## C₂SiZr [R3m]
PBE0 results
calculated energy band gap: 2.44 eV

## SnSi2Ge3 [Imm2]
PBE results
longest Sn–neighbour distance in the first coordination sphere: 2.674 Å

## LiNbOS [Pmm2], [100] axis strained uniaxially by -2.4%
PBEsol results
density of electronic states g(E) within roughly 0.2 eV on either side of the Fermi level: 0.296 states/eV per atom
⟨v_F⟩: 2.777 10⁵ m/s

## ordered In₀.₅Al₀.₅N [Cm]
PBEsol results
remark: without LO-TO splitting
highest optical phonon frequency at Γ: 741 1/cm

## ordered FeTe₀.₅Se₀.₅ [R3̄m]
PBEsol results
remark: doubtful
density of electronic states g(E) within roughly 0.2 eV on either side of the Fermi level: 1.152 states/eV per atom
⟨v_F⟩: 2.339 10⁵ m/s

## BiLi₂NbO₆ [R3], R3 ordered phase, 23% dissimilar pairs
MACE-MPA-0+D3(BJ) (machine-learned potential) results
volume per atom: 12.0 Å^3/atom

## AgBr [F-43m], +1.5% biaxial strain in the (001) plane
PBEsol+D3(BJ) results
m_e*: 0.16 m₀
experimental value: unstrained AgBr (rocksalt, Fm-3m): electron mass = 0.288 m_e (polaron mass, cyclotron resonance)

## CdZnTe2 [P3m1]
MACE-MPA-0 (machine-learned potential) results
formation enthalpy: -0.48 eV/atom

## ordered AlTe₀.₅Se₀.₅ [R3m]
LDA results
min. optical phonon freq. at Γ (imag. as negative): 54.16 1/cm

## InN₄Sc₂Y [P4mm], -0.75% isotropic strain within the (001) plane
PBEsol results
total energy per atom referenced to zero strain: 1.540 meV/atom
mean biaxial stress (tension positive): -2.596 GPa

## GaGeV₆ [Pm3̄]
PBE results
density of electronic states g(E) within roughly 0.2 eV on either side of the Fermi level: 1.550 states/eV per atom
spin polarisation of the electronic states near the Fermi level: -14.24 %
highest spin magnetic moment among all atomic sites: 0.224 Bohr magnetons

## Cl₄Zr [P2/c]
LDA results
volume per atom: 24.4 Å^3/atom
experimental value: volume = 27.82 Å³/atom (diffraction)

## As₅GaIn₆P₂ [R3m]
PET-MAD-S 1.6 (machine-learned potential) results
min. optical phonon freq. at Γ (imag. as negative): 26.13 1/cm

## MgZnSn2O6 [R3]
PBEsol results
volume per atom: 11.4 Å^3/atom

## FeNiW₆ [Pm3̄]
PBE results
formation enthalpy: 0.13 eV/atom

## Ag₅AsBr₂ [R3̄m]
PBEsol results
formation enthalpy: 0.00 eV/atom

## AgBr₆Na₂Sb [Fm3̄m]
rVV10 results
m_e*: 0.26 m₀

## InN
PBEsol results
remark: doubtful
G_H: 53.30 GPa
Hill Young's modulus E_H: 141.3 GPa
elastic stiffness c11: 213.4 GPa
elastic stiffness c12: 106.9 GPa
elastic stiffness c13: 88.41 GPa
elastic stiffness c33: 221.5 GPa
experimental value: C12 = 104 GPa (wurtzite, 300 K); InN (P63mc): C11 = 225 GPa (film, grazing-incidence inelastic x-ray scattering), C13 = 108 GPa (film, grazing-incidence inelastic x-ray scattering), C33 = 265 GPa (film, grazing-incidence inelastic x-ray scattering)

## ordered Hf₀.₅Zr₀.₅O₂ [P4̄m2], -2% isotropic strain within the (001) plane
SevenNet-0+D3(BJ) (machine-learned potential) results
min. optical phonon freq. at Γ (imag. as negative): 94.64 1/cm

## AlGaInP₃ [Cm], -4.5% [010] uniaxial strain, lateral dimensions fixed
SevenNet-0 (machine-learned potential) results
total energy per atom referenced to zero strain: 16.99 meV/atom
uniaxial stress (+ tensile, − compressive): -5.480 GPa

## Ge₂IrNiPd₂ [P4̄m2], [001] axis strained uniaxially by -0.8%
PBE results
lattice parameter a: 3.740 Å
cell parameter along the c axis: 6.378 Å
density ρ: 11.34 g/cm³
average nearest-neighbor distance: 2.444 Å
shortest bond length from Ge to its first coordination sphere: 2.441 Å
longest Ge–neighbour distance in the first coordination sphere: 2.755 Å

## Co₃NiSi₈ [Pm3̄m]
PBEsol results
formation enthalpy: -0.57 eV/atom

## NbS₄Sn [P3m1], in the SnPtS₄ lattice
PBE+D3(BJ) results
calculated energy band gap: 0.00 eV

## Sr2AlSbO6 [Fm-3m]
HSE06 results
calculated smallest valence-to-conduction band gap at the same k-point: 3.515 eV